First-principles data

Calculations on In2SeS (space group P-3m1) with PET-OMAD-S+D3(BJ) (machine-learned potential) yield a lowest optical phonon at the zone centre (negative if imaginary) of 23.49 cm⁻¹.
Calculations on silver indium selenide (AgInSe2) (space group P4_2/m) (uniaxial [100] strain of +1%) with DD-r2SCANH yield a computed smallest direct gap of 4.348 eV. Experiment gives unstrained AgInSe2 (I-42d) a band gap of 1.2 eV (powder, optical band gap).
With HSE, we obtain for ZnIn4P4Se (space group R3m) (+2.4% biaxial strain in the (0001) plane, other dimensions held) (remark: doubtful: the k-mesh, or the interpolation on it, may be too coarse) a computed smallest direct gap of 1.165 eV.
With HSEsol, we obtain for Ti4CoIr8Al3 (space group P4/mmm) (at 8 GPa) a density of states within about 0.4 eV of the Fermi level of 0.372 states/eV per atom, a spin polarisation near the Fermi level of -12.05 % and a largest spin moment on one atom of 2.219 μB.
With rSCAN, we obtain for gallium(II) sulfide (GaS) (space group R-3m) (remark: doubtful) a mean electron effective mass of 0.54 m_e.
Calculations on ScCrO4 (space group I4_1/amd) (ISPIN = 1) with SCAN yield a density of states within about 0.4 eV of the Fermi level of 0.781 states/eV per atom.
With r²SCAN, we obtain for ZnAuAg3 (space group Cm) (ordered Cm structure with 100% unlike-atom pairs) a volume of 16.7 Å³/atom.
Calculations on HfAu4Cd (space group C2/m) with r²SCAN yield an elastic Debye temperature of 194.3 K.
With GGA-PBEsol, we obtain for CsKGe2As2 (space group P3m1) a shear modulus (Hill average) of 20.43 GPa, a Young's modulus (Hill average) of 50.93 GPa, an elastic constant C11 of 62.05 GPa, an elastic constant C12 of 22.74 GPa and an elastic constant C13 of 18.86 GPa.
With SevenNet-l3i5 (machine-learned potential), we obtain for CoCu3Al (space group I4mm) (remark: doubtful: it relaxed to a cell whose proportions differ from the given one's by over 8%) a volume of 12.3 Å³/atom.
With rigid-ion Morse (force field), we obtain for magnesium orthogermanate (Mg2GeO4) (space group P-3m1) (remark: without LO-TO splitting) a highest zone-center phonon frequency of 883 cm-1. Experimentally, Mg2GeO4 (Fd-3m) has a highest zone-centre phonon of 777 cm⁻¹ (powder, Raman).
Calculations on W11Ru (space group Immm) with GGA-PBEsol yield a density of states within about 0.4 eV of the Fermi level of 0.673 states/eV per atom.
Calculations on Sr2SeI2 (space group R-3m) with HSE06+D3 yield a bulk modulus of 14 GPa.
Calculations on GdCoGe3 (space group Pmn2_1) with HSE yield a net magnetic moment of 1.39 μB/atom.
With HSE12s, we obtain for YbHOSe (space group P2_1/m) (remark: doubtful) a hole mass (harmonic mean over directions) of 0.707 m_e.
With GGA-PBEsol, we obtain for MgHg4Zn3S8 (space group P3m1) a formation energy of -0.53 eV/atom.
Calculations on PbSi5 (space group Fmm2) with GGA-PBEsol yield a formation energy of 0.28 eV/atom.
With SevenNet-l3i5 (machine-learned potential), we obtain for In3P2As (space group Immm) a lowest optical phonon at the zone centre (negative if imaginary) of 29.54 cm⁻¹.
Calculations on ZrTiSi2 (space group Pmm2) (at 3 GPa) with PET-MAD-S 1.6 (machine-learned potential) yield a volume of 16.2 Å³/atom.
With PBEsol+DMFT, we obtain for MnPd4Au (space group P-1) a largest lasting moment of a d shell in the paramagnet of 4.088 μB and a largest instantaneous moment of a d shell of 4.166 μB.
Calculations on Ru2PtGa3 (space group P4/mmm) with MS-PBEl yield a formation energy of -0.47 eV/atom.
With GGA-PBEsol, we obtain for Pt3Co2 (space group Cmmm) a formation energy of -0.03 eV/atom.
Calculations on BeCd3S2Se2 (space group R3m) with GW (G0W0@r2SCAN) yield a computed smallest direct gap of 2.052 eV.
Calculations on Pt3Se (space group Cmcm) (at 8 GPa) with v2-sregTM yield a density of states within about 0.2 eV of the Fermi level of 0.658 states/eV per atom.
Calculations on inverse Heusler Ti2FeGa (uniaxial [111] strain of +2.4%) with SCAN yield a density of states within about 0.2 eV of the Fermi level of 1.579 states/eV per atom and a mean Fermi velocity of 1.502 10⁵ m/s.
Calculations on MgZn7O8 (space group Cm) with PET-OMAD-S+D3(BJ) (machine-learned potential) yield a volume of 11.6 Å³/atom.
Calculations on Hg5ZnSTe5 (space group P3m1) with PBEsol+U+SOC (remark: doubtful: so small a gap may close between the k-points) yield a computed band gap of 0.08 eV.
With PET-MAD-S 1.6+D3(BJ) (machine-learned potential), we obtain for C4H10Cl2N10Zn (space group C2/c) (biaxially strained by +3.6% in the (001) plane) a volume of 11.3 Å³/atom. In experiments on unstrained C4H10Cl2N10Zn (C2/c), the volume is 11.06 Å³/atom (120 K, diffraction).
With HSE, we obtain for ZnTa2O6 (space group C2) (-1.2% biaxial strain in the (001) plane) a computed band gap of 5.66 eV. In experiments on unstrained ZnTa2O6 (Pbcn), the band gap is 4.36 eV.
Calculations on Co3Pt2Si5 (space group C2/m) with r²SCAN yield a lattice constant a of 13.27 Å, a lattice constant b of 3.562 Å, a lattice constant c of 5.525 Å, a density of 9.469 g/cm³, a mean distance to the nearest neighbour of 2.286 Å and a β of the conventional cell of 108.2 °.
With HSE, we obtain for MoNi5Si6 (space group P4mm) a computed band gap of 0.00 eV.
Calculations on SnHg3S4 (space group P-43m) with HSE (remark: doubtful) yield a mean electron effective mass of 0.63 m_e.